DFT results

trigonal Ga2AlP3 in P3m1, #156 | GFN1-xTB (tight binding) | V/N 22 A^3/atom
orthorhombic W5Mo2 in Fmmm, #69, +1.5% biaxial strain in the (100) plane | EAM (force field) | V/N 16 A^3/atom
rhombohedral Ru4GeSi3 in R3, #146 | DFT (PBE) | V/N 14 A^3/atom
InGaNAs in R3m | DFT (PBE) | V/N 20 A^3/atom
sinoite (Si2N2O), -2% uniaxial strain along [100] | DFT (PBE) | V/N 12 A^3/atom [measured: unstrained Si2N2O (Cmc21): volume = 11.82 Å³/atom (diffraction)]
rock-salt HfC, +0.5% biaxial strain in the (001) plane | PW91 | V/N 13 A^3/atom
monoclinic AlSbP2Cl2 in P2/m, #10 | PET-MAD-S 1.6 (machine-learned potential) | V/N 22 A^3/atom
rhombohedral KYS2 in R-3m, #166, +0.5% uniaxial strain along [11-20] | WC | V/N 25 A^3/atom [measured: unstrained KYS2 (R-3m): volume = 25.54 Å³/atom (293 K, diffraction)]
monoclinic RuPtCu2Al8 in C2, #5 | revPBE | V/N 16 A^3/atom
LiF, +0.5% biaxial strain in the (001) plane | PET-OMAD-S (machine-learned potential) | V/N 8 A^3/atom [measured: unstrained LiF (Fm-3m): volume = 8.17 Å³/atom (diffraction)]
AlB2-type MgB2 in P6/mmm | rev-vdW-DF2 | V/N 10 A^3/atom [measured: volume = 9.68 Å³/atom (diffraction)]
tetragonal WMoO6 in P4/mmm, #123, at 7.5 GPa | DFT (r2SCAN) | V/N 13 A^3/atom